Simulation summary

With DFT (r2SCAN), we obtain for Cu3PSe4 (copper selenophosphate) [Pmn21] a V/N of 20.4 Å3/atom. When it is measured, the volume is 20.45 Å³/atom (diffraction).
With DFT (LDA), we obtain for Ba2BiTaO6 [I4/m] (+2.4% uniaxial strain along [001]) a V/N of 15.2 Å3/atom.
Calculations on CuGaCl2Br2 [Cm] with PBE+D3(BJ) yield a V/N of 23.0 Å3/atom.
Calculations on TeSO6 [R-3] (at p = 4.5 GPa) with DFT (LDA) yield a V/N of 8.9 Å3/atom.
Calculations on ScGa2AlN4 [Pm] (-2% uniaxial strain along [010]) with DFT-PBE yield a V/N of 12.1 Å3/atom.
With DFT (r2SCAN), we obtain for Cr2Tl [I4/mmm] (under biaxial strain of +3% in the (001) plane) a V/N of 15.3 Å3/atom.
With SevenNet-l3i5 (machine-learned potential), we obtain for AlTaO4 [P-4m2] a V/N of 10.1 Å3/atom. Experimentally, AlTaO4 (C2/m) has a volume of 11.73 Å³/atom (diffraction).
Calculations on thortveitite (scandium disilicate) [C2/m] with rigid-ion Morse (force field) yield a V/N of 11.7 Å3/atom. In the lab, it shows a volume of 11.47 Å³/atom (diffraction).
With GFN1-xTB (tight binding), we obtain for ordered Bi2S0.5Se0.5Te2 [C2/m] (at p = 6 GPa) a V/N of 25.9 Å3/atom.
With DFT (LDA), we obtain for Li4AgCl5 [R-3m] (-1% uniaxial deformation along [11-20]) a V/N of 16.3 Å3/atom.
Calculations on antifluorite sodium telluride (+0.8% uniaxial deformation along [111]) with MACE-MPA-0+D3(BJ) (machine-learned potential) yield a V/N of 30.5 Å3/atom. Experiment gives unstrained Na2Te (Fm-3m) a volume of 32.42 Å³/atom (diffraction).
With DFT-PBEsol, we obtain for ThCr2Si2-type BaPd2As2 a V/N of 20.8 Å3/atom.
Calculations on InBPSb [R3m] with DFT (r2SCAN) yield a V/N of 21.9 Å3/atom.
Calculations on PbSnAs2 [R3m] with r2SCAN+D3(BJ) yield a V/N of 33.6 Å3/atom.
With MACE-MPA-0 (machine-learned potential), we obtain for GeSi6 [R3m] (under biaxial strain of -1% in the (0001) plane) a V/N of 20.5 Å3/atom.
Calculations on wurtzite boron phosphide [P63mc] with DFT-PBE yield a V/N of 11.8 Å3/atom. In the lab, BP (F-43m) shows a volume of 11.77 Å³/atom (diffraction).
With PET-OMat-S (machine-learned potential), we obtain for Co4NiSi10 [C2/m] (-0.8% uniaxial deformation along [001]) a V/N of 12.8 Å3/atom.
With MACE-MPA-0 (machine-learned potential), we obtain for BaSrRu2O6 [Amm2] (+2.4% biaxial strain in the (001) plane) a V/N of 13.5 Å3/atom.
Calculations on ordered NiGe0.5Si0.5 [Pmc21] with PET-OMat-S (machine-learned potential) yield a V/N of 12.9 Å3/atom.
With MACE-MPA-0 (machine-learned potential), we obtain for NbMnIrNi [Pmm2] (-0.5% uniaxial deformation along [100]) a V/N of 14.3 Å3/atom.
With DFT (LDA), we obtain for In2Cu [Fm-3m] (-0.8% uniaxial strain along [001]) a V/N of 19.8 Å3/atom.
Calculations on cubic lanthanum aluminate with PET-OMAD-S (machine-learned potential) yield a V/N of 10.9 Å3/atom. Experiment gives LaAlO3 (Pm-3m) a volume of 11.11 Å³/atom (diffraction).
With DFT-PBEsol, we obtain for ordered Ta0.375Nb0.625N [Pm] (at p = 4 GPa) a V/N of 10.3 Å3/atom.
With MS2, we obtain for Sn (tin) [Pm-3m] a V/N of 27.7 Å3/atom. Experiment gives Sn (I41/amd) a volume of 27.06 Å³/atom (298 K, diffraction).